Computed values

## rhombohedral indium monoselenide, two-dimensional crystal, 3 layers
r2SCAN+D3(BJ) results
electron affinity: 4.59 eV
measured: InSe (layered, R3m): electron affinity = 4.45 eV (few layers)

## Sc3AlN4 (R-3m), (11-20) surface, 7.8 Å film
rev-vdW-DF2 results
electron affinity: 3.35 eV

## InN (indium(III) nitride), (11-20) surface plane, 10.6 Å film
r2SCAN results
electron affinity: 4.90 eV
measured: InN (P63mc): electron affinity = 5.8 eV (approximate value)

## BaHCl (barium hydride chloride), (100) thin film, about 9 Å thick
PBEsol results
electron affinity: 1.29 eV

## (11-20)-oriented anti-CdCl2-type caesium oxide surface, 10.3 Å film
PBEsol results
electron affinity: 1.44 eV
measured: Cs2O (R-3m): electron affinity = 0.6 eV (approximate)

## (11-20)-oriented AuInTe<sub>2</sub> surface (P3m1), 4.6 Å film
PBE results
electron affinity: 3.77 eV

## low cristobalite (silicon dioxide), (001) surface plane, 8.8 Å film
HSE06 results
electron affinity: 4.02 eV
measured: SiO2 (amorphous): electron affinity = 0.9 eV (298 K)

## (111)-oriented antifluorite rubidium selenide surface (Fm-3m), 13.8 Å film
PBE+D3(BJ) results
electron affinity: 1.23 eV

## (010)-oriented Sc<sub>2</sub>TiSiO<sub>7</sub> surface (Cm), 8.7 Å film
PBE results
electron affinity: 2.47 eV

## SnPtSe<sub>4</sub> (C2/m), two-dimensional crystal, 2 layers
r2SCAN+SOC results
electron affinity: 4.85 eV

## AlSe (C2/m), sheet, 4 layers
r2SCAN+D4 results
electron affinity: 3.46 eV

## wurtzite ZnS (P63mc), (11-20) surface, 7.7 Å film
HSE06@PBE results
electron affinity: 3.29 eV
measured: ZnS (phase not stated): electron affinity = 4 eV

## Mg4I5Br3 (Cm), sheet, 2 layers
PBE+D3(BJ) results
electron affinity: 2.69 eV

## BaS<sub>2</sub> (barium disulfide) (Cmcm), (001) surface plane, 15.0 Å film
r2SCAN results
electron affinity: 2.77 eV

## (11-20)-oriented InAl<sub>3</sub>P<sub>4</sub> surface (P3m1), 4.0 Å film
PBE results
electron affinity: 3.72 eV

## (11-20)-oriented GaAl<sub>2</sub>P<sub>3</sub> surface (P3m1), 7.7 Å film
PBEsol results
electron affinity: 4.40 eV